Calculated properties

When the (100) Ba$_{2}$Sr$_{6}$Ca surface [C2/m, monoclinic] (thickness t = 12.5 Å) is calculated with r²SCAN+SOC (remark: doubtful: it includes the strain energy of another functional's geometry), the surface energy γ is 0.4 J m⁻².

When As substituting for Ni in ilmenite NiTiO3 [R-3] (1 in 8) is calculated with HSE06 (remark: not the ground state; doubtful: the run may have ended in a false, metastable or unconverged electronic or spin state), the calculated widest gap in the density of states around E$_{F}$ is 2.950 eV and the calculated E$_{LUMO}$ − E$_{HOMO}$ is 0.000 eV.

We ran LDA on a neutral boron interstitial defect (B$_\text{i}$) in Ti$_{2}$Ni$_{3}$Cu$_{3}$ [R32, rhombohedral] (pure-element reservoirs, 32-atom supercell) (remark: doubtful: it includes the strain energy of another functional's geometry) and found that its E$_{form}$ is 0.4 eV.

We ran PET-OMat-S+D3(BJ) (machine-learned potential) on Ba$_{4}$Bi$_{2}$S [C2/m, monoclinic] and found that its average volume per atom is 40 A^3/atom.

We ran r²SCAN on TiRh$_{4}$Al$_{5}$ [P4/mmm, tetragonal] and found that its cell length a is 2.957 Å, its c lattice constant is 15.78 Å, its density is 7.153 g/cm3, its nearest-neighbor distance averaged over all atoms is 2.593 Å and its min. internuclear distance is 2.561 Å.

When LuCuO$_{2}$ [R$\bar{3}$m, rhombohedral] is calculated with MS1 (remark: doubtful: it includes the strain energy of another functional's geometry), the heat of formation is -2.4 eV/atom.

When In4GaNAs4 [I-4] is calculated with PET-OMat-S (machine-learned potential), the polycrystalline shear modulus in the Voigt-Reuss-Hill approximation is 30.62 GPa, the E$_{Hill}$ is 78.27 GPa, the single-crystal elastic constant C11 is 93.30 GPa, the single-crystal elastic constant C12 is 37.37 GPa, the single-crystal elastic constant C13 is 45.30 GPa and the single-crystal elastic constant C33 is 86.90 GPa.

We ran MVS on the (100) Ta$_{2}$NbMo$_{8}$ surface [C2/m, monoclinic] (thickness t = 7.8 Å) and found that its electron work function is 4.1 eV.

When tin on the silicon site (SnSi) (site 4 of 4) in 8H-silicon carbide (Sn doping level: 3.12%) is calculated with DD-r²SCANH, the calculated widest gap in the density of states around E$_{F}$ is 2.922 eV and the calculated E$_{LUMO}$ − E$_{HOMO}$ is 2.922 eV. As measured, undoped SiC (8-layer polytype, P63mc) has a band gap of 2.8 eV (optical).

We ran HSE06 on the (110) MgHf$_{4}$Zn$_{5}$ surface [P4/mmm, tetragonal] (thickness t = 9.1 Å) and found that its electron work function is 4.2 eV.

We ran BEEF-vdW on the (001) Ta$_{2}$RuPt surface [C2/m, monoclinic] (thickness t = 14.5 Å) and found that its calculated energy gap is 0.0 eV.

We ran WC on Ba$_{5}$V$_{5}$O$_{14}$ [P$\bar{3}$m1, trigonal] (remark: doubtful: it includes the strain energy of another functional's geometry) and found that its heat of formation is -2.9 eV/atom.

When a (100) film of Mn$_{2}$Pt$_{5}$Zn (t$_{film}$ ≈ 8 Å, surface ∥ parent {110}_cubic, outermost Mn → Cr) is calculated with PBEsol, the mean density of states in a window of roughly ±0.2 eV centred on E$_{F}$ is 0.941 states/eV per atom, the spin polarization around the Fermi energy is 47.26 % and the maximum atom-resolved spin moment is 3.719 μ_B.

We ran SevenNet-0 (machine-learned potential) on monoclinic Zn4Mg4TeSSe6 [Cm] and found that its B$_{0}$ is 49 GPa.

When Y$_{3}$PdAl$_{5}$ [P$\bar{6}$2m, hexagonal] is calculated with HSE06 (remark: doubtful: it includes the strain energy of another functional's geometry), the heat of formation is -0.8 eV/atom.

When chromium on the tin site (CrSn) in cubic tin telluride (1 of 16 replaced) is calculated with HSE06 (remark: doubtful: the moment doesn't fit the electron count, so bands are partly filled on this k-mesh), the calculated E$_{LUMO}$ − E$_{HOMO}$ is 0.000 eV, the net spin magnetization integrated over the cell is 4.75 μ_B and the maximum atom-resolved spin moment is 4.114 μ_B.